According to MACE-MPA-0 (machine-learned potential), a (110)-oriented surface of tetragonal PdCrO4 (space group No. 109) (8.9 Å thick layer) has a surface energy of 0.88 J/m2.
According to r²SCAN+D3(BJ), neutral interstitial hydrogen in tetragonal PH4Br (space group No. 129) (48 atoms per supercell, pure elements as reference) has a ΔEf of 2.43 eV.
At the MACE-MPA-0 (machine-learned potential) level, monoclinic La3Pt2Cu4 (space group No. 12) (remark: without LO-TO splitting) shows a highest phonon wavenumber at q = 0 (without LO–TO splitting) of 192 1/cm.
According to BEEF-vdW, cadmium incorporated on the indium sublattice (8-fold site) in monoclinic La3Zn8In3 (space group No. 12) (1 out of 6) has a D(E) averaged from about 0.4 eV below to about 0.4 eV above EF of 0.560 states/eV per atom.
According to r2SCAN, bismuth incorporated on the selenium sublattice in a sheet of Si2Se (1 out of 16) has a substitution energy of 1.42 eV.
According to HISS, Ti2Rh (space group I4/mmm) has a calculated band gap Eg of 0.00 eV. Experimentally, Ti2Rh (phase not stated) has a band gap of 0 eV (a metal, no gap).
At the HISS level, the (010) surface of AuBiO2 (space group P21/m) (10.9 Å film) shows a calculated band gap Eg of 2.65 eV.
At the PBEsol level, a (10-11)-oriented surface of rhombohedral Ti2Au2C (space group No. 166) (5.2 Å thick layer) shows a D(E) averaged from about 0.2 eV below to about 0.2 eV above EF of 0.529 states/eV per atom.
According to PBEsol, Rb2K2AuBr2Cl (space group P2/m) has an average electron effective mass of 0.70 m_0.
According to PBEsol, a (100)-oriented surface of orthorhombic Pd3S (space group No. 63) (11.0 Å thick layer) has a D(E) averaged from about 0.2 eV below to about 0.2 eV above EF of 0.556 states/eV per atom.
At the HSE06 level, monoclinic Sc2IrNi2Pt (space group No. 12) shows a heat of formation of -0.79 eV atom⁻¹.
At the r²SCAN+D3(BJ)-ATM level, a neutral indium vacancy in tetragonal K3InBr4 (space group No. 139) (calculated in a cell of 32 atoms) shows a net spin magnetisation per cell of 1 μ_B and a largest on-site spin moment of 0.390 μ_B.
According to LDA, the (100) surface of CdHgSSe (space group Pmn21) (10.6 Å film) has an ionization energy of 5.86 eV.
According to AM05, aluminum incorporated on the tin sublattice (6-fold site) in monoclinic Ni3Sn2 (space group No. 12) (1 out of 12) has a D(E) averaged from about 0.4 eV below to about 0.4 eV above EF of 0.550 states/eV per atom.
According to PBEsol, trigonal Ba3Fe2PbO9 (space group No. 164) has a mean atomic volume of 13.1 Å³/atom.
At the CHGNet 0.3.0 (machine-learned potential) level, A15 Fe shows a mean atomic volume of 11.7 Å³/atom. Experiment gives Fe (Im-3m) a volume of 11.78 Å³/atom (298 K, diffraction).
According to r2SCAN, lithium incorporated on the silver sublattice (next to 12 Ag) in monoclinic ZrAg5 (space group No. 12) (1 out of 30) has a D(E) averaged from about 0.4 eV below to about 0.4 eV above EF of 0.430 states/eV per atom.
At the r2SCAN level, the (110) surface of MoPd2Ge3 (space group Pmc21) (10.0 Å film) shows a surface energy of 1.55 J/m2.
According to LDA, a two-dimensional (2D) nanosheet of triclinic Sn2S3Se (space group No. 2) (1L nanosheet) has an E_vac − E_CBM of 5.51 eV.
At the MACE-MPA-0 (machine-learned potential) level, a neutral platinum vacancy (site 2 of 4) in tetragonal Hf2Pt9Ga (space group No. 123) (24 atoms per supercell, pure elements as reference) shows a ΔEf of 2.04 eV.
According to PBEsol, scandium incorporated on the zirconium sublattice in cubic ZrRuNiIn (space group No. 216) (1 out of 8) has a D(E) averaged from about 0.4 eV below to about 0.4 eV above EF of 0.638 states/eV per atom.
At the N12 level, BaCe2ZnS5 (space group I4/mcm) shows a largest on-site spin moment of 1.007 μ_B.
According to PBEsol, hexagonal AuRhO2 (space group No. 194) has an average electron effective mass of 0.54 m_0.
According to rev-vdW-DF2, monoclinic Mo2STe3 (space group No. 6) has a heat of formation of -0.42 eV atom⁻¹.